Calculations on ReMoW2S8 in Imm2 with r2SCAN+rVV10 yield an a-axis lattice constant of 3.162 angstrom, a b-axis length of 24.88 angstrom and a length of lattice vector c of 5.504 angstrom. Calculations on Ca2Ir4ZnGe3 in P-4m2 with DFT-r2SCAN yield an a-axis lattice constant of 4.174 angstrom and a length of lattice vector c of 10.24 angstrom. With DFT-HSE06, we obtain for chalcopyrite ZnSiP2 an a-axis lattice constant of 5.397 angstrom and a length of lattice vector c of 10.46 angstrom. In experiments on it, a = 5.4, c = 10.44 Å. Calculations on palladium incorporated on the hafnium sublattice (Pd_Hf) in Hf2S in P63/mmc (2.08% Pd doping) with DFT-r2SCAN yield an a-axis lattice constant of 3.377 angstrom, a length of lattice vector c of 11.76 angstrom, a mean dopant-site bond length (CN = 3) of 2.768 angstrom and a relative change in volume per atom of -0.138 %. Calculations on P substituting for N (site 7 of 7) in Ga3Al4N7 in R3m (14.3% P) with DFT-r2SCAN yield an a-axis lattice constant of 3.200 angstrom, a length of lattice vector c of 56.17 angstrom, a mean dopant-site bond length (CN = 4) of 2.244 angstrom and a relative change in volume per atom of 9.484 %. Calculations on manganese incorporated on the tungsten sublattice (Mn_W) in 2H-WS2 (on 1 of 8 sublattice sites) with r2SCAN+D3(BJ) yield an a-axis lattice constant of 3.167 angstrom, a length of lattice vector c of 12.34 angstrom, a mean dopant-site bond length (CN = 6) of 2.321 angstrom and a relative change in volume per atom of -0.603 %. Calculations on zirconium incorporated on the strontium sublattice (Zr_Sr) (9-fold site) in Zn2MgSr5 in Fmmm (on 1 of 20 sublattice sites) with DFT-PBEsol yield an a-axis lattice constant of 12.08 angstrom, a b-axis length of 12.14 angstrom, a length of lattice vector c of 15.48 angstrom, a mean dopant-site bond length (CN = 9) of 3.348 angstrom and a relative change in volume per atom of -3.147 %. With DFT-PBEsol, we obtain for zinc incorporated on the cobalt sublattice (Zn_Co) (site 1 of 3) in Co4IrRu2Ti in C2/m (on 1 of 16 sublattice sites) an a-axis lattice constant of 8.854 angstrom, a b-axis length of 5.156 angstrom, a length of lattice vector c of 5.134 angstrom, a mean dopant-site bond length (CN = 12) of 2.618 angstrom and a relative change in volume per atom of 0.959 %. Calculations on bismuth incorporated on the antimony sublattice (Bi_Sb) (8-fold site) in USb2 in P4/nmm (on 1 of 16 sublattice sites) with DFT-PBEsol yield an a-axis lattice constant of 4.267 angstrom, a length of lattice vector c of 8.524 angstrom, a mean dopant-site bond length (CN = 8) of 3.142 angstrom and a relative change in volume per atom of 0.790 %. With DFT-HSE06, we obtain for LaBaNO in Pca21 an a-axis lattice constant of 7.345 angstrom, a b-axis length of 8.533 angstrom, a length of lattice vector c of 6.016 angstrom, a D_calc of 5.395 g/cm³, an avg. NN distance rNN of 2.445 angstrom and a min. internuclear distance of 2.388 angstrom. With DFT-r2SCAN, we obtain for Ga substituting for Sb in SrAgCu2Sb2 in P-3m1 (1 in 8) an a-axis lattice constant of 4.416 angstrom, a length of lattice vector c of 7.726 angstrom, a mean dopant-site bond length (CN = 10) of 2.925 angstrom and a relative change in volume per atom of -1.823 %. With DFT-PBEsol, we obtain for a (10-10)-cut slab of PdPt2Sr6 (around 13 Å in thickness, indices relative to the ordered structure's axes) an a-axis lattice constant of 7.023 angstrom, a b-axis length of 7.324 angstrom, an avg. NN distance rNN of 2.932 angstrom and a z_max − z_min of the atomic positions of 10.47 angstrom.